Computed values

B3PW91 gives ordered In₀.₅Ga₀.₅N (space group P4̄m2, no. 115) a calculated E_gap of 1.7 eV. As measured, In0.5Ga0.5N (alloy, wurtzite, P63mc) has a band gap of 1.75 eV (film, 295 K, optical absorption).
DFT-PBEsol gives PbSnSSe (space group R3m) (+1.6% uniaxial strain along [1-100]) (remark: doubtful: the cells may differ in a second way, such as a distortion that only some of them made, so their differences needn't come from the stated change; without LO-TO splitting) a highest optical phonon frequency at Γ of 223 cm⁻¹.
DFT (r2SCAN) predicts that CdGaAlSTe2Se (space group P1) has a CBM effective mass of 0.21 m_e.
hybrid DFT (HSE06) predicts that Ti₃AuN (space group Pm3̄m, no. 221) ((001) plane strained biaxially by +1%) has a volume per atom of 14 Å^3/atom.
DFT-PBEsol predicts that Zn₆Se₅S (space group P31m, no. 157) has a longitudinal acoustic velocity (polycrystalline average) of 4.506 km/s, a S-wave velocity of the polycrystalline material of 2.364 km/s and a Debye temperature ΘD from the average sound velocity of 281.8 K.
PBEsol+DMFT gives V2S5 (space group C2/c) (on the lattice of Ta2S5) a largest local d moment surviving at long times in the paramagnet of 0.102 μB, a largest unscreened (instantaneous) d-shell local moment of 1.771 μB and a quasiparticle mass enhancement factor m*/mb of 1.185.
CAM-B3LYP predicts that ordered Mg₀.₂₅Cd₀.₂₅Zn₀.₅Se₀.₂₅S₀.₇₅ (space group Cm, no. 8) has a calculated E_gap of 5.6 eV.
DFT-PBEsol gives Heusler MnRh₂Si an electronic density of states near the Fermi level (within about 0.2 eV) of 0.512 states/eV per atom, a mean carrier speed at the Fermi energy of 3.834 10⁵ m/s, a spin polarization near the Fermi level of 1.03 % and a highest spin moment of any atom of 3.634 μB.
PET-OMat-S (machine-learned potential) predicts that Pd₄S (space group P4̄2₁c, no. 114) has a softest optical mode frequency at q = 0 (negative if unstable) of 44.76 cm⁻¹.
BEEF-vdW predicts that K₂CoF₂Br₂ (space group C2/m, no. 12) has a net magnetic moment μ of 0.4 μB/atom.
vdW-DF3-opt1 predicts that Pb₇S₂SeTe₄ (space group R3m, no. 160) has a volume per atom of 31 Å^3/atom.
DFT (r2SCAN) predicts that cubic ZrC has a volume per atom of 13 Å^3/atom. Experiment gives ZrC (Fm-3m) a volume of 12.98 Å³/atom (298 K, diffraction).
DFT-PBEsol gives wurtzite BeO (space group P63mc) (+1.8% shear strain between [11-20] and [0001]) (remark: without LO-TO splitting) a highest optical phonon frequency at Γ of 872 cm⁻¹. In experiments on unstrained BeO (bromellite, P63mc), the highest zone-centre phonon is 1097 cm⁻¹ (Raman).
r2SCAN+SOC predicts that NbTaAl (space group Imma, no. 74) has a volume per atom of 18 Å^3/atom.
DFT (r2SCAN) predicts that ordered Ga₀.₈Al₀.₂P₀.₆As₀.₄ (space group Imm2, no. 44) has a ΔHf of -0.5 eV/atom.
DFT-PBEsol gives ordered LaAlSe₀.₅S₁.₅ (space group Pm, no. 6) (remark: doubtful) an ε∞ (isotropic average) of 13.74 and a polarization-averaged long-wavelength refractive index of 3.707.
r2SCAN+rVV10 predicts that VIr₂Ni₂ (space group C2/m, no. 12) has a volume per atom of 12 Å^3/atom.
DFT-PBEsol predicts that AgCu₄Sn (space group F4̄3m, no. 216) (remark: without LO-TO splitting) has a highest optical phonon frequency at Γ of 319 cm⁻¹.
DFT-PBEsol gives InSnSb₂ (space group R3̄m, no. 166) an elastic modulus C33 of 73.21 GPa, an elastic modulus C44 of 37.95 GPa, a νH of 0.333, a longitudinal acoustic velocity (polycrystalline average) of 3.494 km/s, a S-wave velocity of the polycrystalline material of 1.749 km/s and a Debye temperature ΘD from the average sound velocity of 192.8 K.
HSE06+D3(BJ) predicts that TiSn₂S₅Se (space group P3m1, no. 156) has a ΔHf of -0.9 eV/atom.
DFT (LDA) gives Ti₂MoCu (space group Fm3̄m, no. 225) an electronic density of states near the Fermi level (within about 0.2 eV) of 0.774 states/eV per atom and a mean carrier speed at the Fermi energy of 3.753 10⁵ m/s.
PBEsol+DMFT predicts that CaInVF₆ (space group P312, no. 149) (-2.25% uniaxial deformation along [0001]) has a largest local d moment surviving at long times in the paramagnet of 1.965 μB and a largest unscreened (instantaneous) d-shell local moment of 2.081 μB.
optB88-vdW gives LaSbAs (space group P-6m2) (remark: without LO-TO splitting) a highest optical phonon frequency at Γ of 112 cm⁻¹.
optB88-vdW predicts that RuRhInSn (space group F4̄3m, no. 216) has a volume per atom of 17 Å^3/atom.
hybrid DFT (HSE06) gives NbRuB (space group P6̄2m, no. 189) (remark: doubtful: it includes the strain energy of another functional's geometry) a ΔHf of -0.7 eV/atom.
DFT (r2SCAN) predicts that TiAlSe (space group P4/nmm) has a softest optical mode frequency at q = 0 (negative if unstable) of 112.4 cm⁻¹.
hybrid DFT (HSE06) predicts that LiAuH₂ (space group R3̄m, no. 166) (under uniaxial strain of +3% in the [0001] direction, other dimensions fixed) has a calculated smallest direct gap of 1.156 eV.
HISS predicts that Mg4NiRh (space group P2/m) has a calculated E_gap of 0.0 eV.
DFT-PBEsol gives CaFeCoP₂ (space group I4̄m2, no. 119) (with the lattice vectors of BaFeCoP₂) an avg. NN distance rNN of 2.413 Å and a ⟨dNN⟩ (Ca site, 20-fold coordination) of 3.485 Å.
GFN1-xTB (tight binding) gives AlB5N6 (space group P3m1) (+2.25% biaxial strain in the (0001) plane, other dimensions held) a calculated E_gap of 1.2 eV.
EV93 gives Ag2SiSe3 (space group P21/c) (-3.6% uniaxial strain along [010], other dimensions held) a calculated smallest direct gap of 1.449 eV.
hybrid DFT (HSE06) gives WMoRu2 (space group P4/mmm) a ΔHf of 0.1 eV/atom.